Crystal	Symmetry	lab value	Method	Volume [Å³ per atom]
FeVO₄·H₂O	P1̄, #2	volume = 10.54 Å³/atom (diffraction)	r2SCAN+U	10.6
Ba₂LaOsO₆	R3̄, #148	-	hybrid DFT (HSE06)	15.7
LiFe₂F₆	Cmmm, #65	LiFe2F6 (P42nm): volume = 11.34 Å³/atom (diffraction)	r2SCAN+U	11.4
DyPt2ZnSi	P4/nmm	-	DFT-PBE	17.9
Na₃AuS₂	R3̄c, #167	volume = 23.31 Å³/atom (diffraction)	DFT-PBE	24.0
ZrMnRh₂	Fm3̄m, #225	-	DFT (r2SCAN)	15.9
(N₃S₄)(NO₃)	Cm, #8	(N3S4)(NO3) (P21/c): volume = 16.30 Å³/atom (diffraction)	r2SCAN+D4	17.5
HfNbI5	P-1	-	r2SCAN+D4	34.2
XeKr	Fm3̄m, #225	-	DFT-PBE	95.7
CsNiSn₂O₆	C2/m, #12	-	DFT (r2SCAN)	17.8
BGGSe	P1, #1	-	r2SCAN+rVV10	26.5
Dy2CuO4	Cmce	-	DFT-PBEsol	12.2
In2Al3F15	P-6m2	-	DFT (r2SCAN)	18.2
YNi₄Al₈	I4/mmm, #139	-	DFT-PBE	14.5
V₄CoGe₃	P3̄1m, #162	-	DFT-PBEsol	13.2
CaCO3	Ama2	volume = 12.51 Å³/atom (293 K, diffraction)	PBE0	12.5
KMo₂Br₇	Cmcm, #63	-	r2SCAN+rVV10	29.0
Na₃Lu₂Nb₃O₁₂	Ia3̄d, #230	-	hybrid DFT (HSE06)	14.8
UPS	Imma, #74	UPS (P4/nmm): volume = 19.34 Å³/atom (diffraction)	DFT (r2SCAN)	20.3
dipotassium ditelluride	P6₃/mmc, #194	volume = 42.70 Å³/atom (diffraction)	DFT-PBE	43.1
magnesium alanate	P1, #1	-	vdW-DF-cx	9.9
NaAuBe2As2	P-3m1	-	HSEsol	16.9
CsLaSiS₄	P2₁2₁2₁, #19	-	HSEsol	27.8
GdThC₂Br	Cm, #8	-	r2SCAN+rVV10	19.9
Na₂SnSe₃	Imm2, #44	-	r2SCAN+rVV10	31.2
Y₃CuSnS₇	P6₃, #173	-	r2SCANh	21.3
NaMgSc₃F₁₂	P3, #143	-	DFT (r2SCAN)	10.6
(CNCl)(CCl₄)	Cc, #9	-	r2SCAN+D4	25.4
CaCd2F6	Immm	-	DFT (r2SCAN)	13.2
AgCaPO4	P3m1	-	r2SCAN+rVV10	12.8
LiAlS2	R-3m	-	r2SCAN+rVV10	15.7
Ca₂ScOsO₆	P2₁/c, #14	-	DFT (r2SCAN)	11.9